Simulation summary

RhCo₇ (P-6m2, No. 187), Ni at the Co position (site 2 of 3), 1 in 21 by HSE06 => density of states within about 0.4 eV of the Fermi level 0.278 states/eV per atom, spin polarisation near the Fermi level -31.15 %, net spin moment of the cell 42.55 μB, largest spin moment on one atom 2.134 μB
PdCuAgAu5 (C2/c) by r²SCAN (remark: doubtful) => density of states within about 0.4 eV of the Fermi level 0.324 states/eV per atom
VMn₃Te₈, Cr at the Mn position in a sheet, 1 in 9 by optB88-vdW => work function 5.05 eV
RbYTl2I6 (R3) by r²SCAN (remark: doubtful) => mean electron mass 1.88 electron masses
ZrNb₃V₈ (P3m1, No. 156), neutral Nb-on-vanadium antisite defect (site 1 of 4), 36-atom cell, from the pure elements by r²SCAN => defect formation energy 0.33 eV
In₆Al₇(10-11) slab (R-3m, No. 166), 14.3 Å film by HISS (remark: doubtful: it includes the strain energy of another functional's geometry) => surface energy 0.66 J/m²
BaMgAgGa (R3m, No. 160), neutral interstitial Ba, 32-atom cell by HSE06 => density of states within about 0.4 eV of the Fermi level 0.493 states/eV per atom
MgZrPdIn (F-43m, No. 216) by PET-OMat-S (machine-learned potential) => volume 19.6 Å³ per atom
SrNi₂Si₂ (I4/mmm, No. 139) by PBEsol+DMFT => largest lasting moment of a d shell in the paramagnet 0.056 μB, largest instantaneous moment of a d shell 0.972 μB, mass enhancement of the quasiparticles 1.156
LaGa₃Al (I4mm, No. 107), neutral La-on-Al antisite defect, 25-atom cell by HSE12s => density of states within about 0.4 eV of the Fermi level 0.364 states/eV per atom
In₆AlP₃As₄ (Cm, No. 8) by AM05 => density of states within about 0.4 eV of the Fermi level 0.433 states/eV per atom
CaPtAl (P4/nmm, No. 129), Hf at the Ca position, 1 in 8 by HSEsol => density of states within about 0.4 eV of the Fermi level 0.404 states/eV per atom
V₂MoRu₃(101) slab (P4/mmm, No. 123), 11.1 Å film by LDA => density of states within about 0.2 eV of the Fermi level 0.815 states/eV per atom, spin polarisation near the Fermi level 12.99 %, largest spin moment on one atom 1.516 μB
Ca₄SnP (P4/mmm, No. 123) by HSE06 => density of states within about 0.4 eV of the Fermi level 0.326 states/eV per atom
CaZnSn (F-43m, No. 216) by PBEsol => volume 23.9 Å³ per atom [expt.: CaZnSn (P63mc): volume 23.86 Å³/atom (diffraction)]
IrRhNiAl3 (P3m1), neutral Ir vacancy, 36-atom cell by HSE06 => density of states within about 0.4 eV of the Fermi level 0.329 states/eV per atom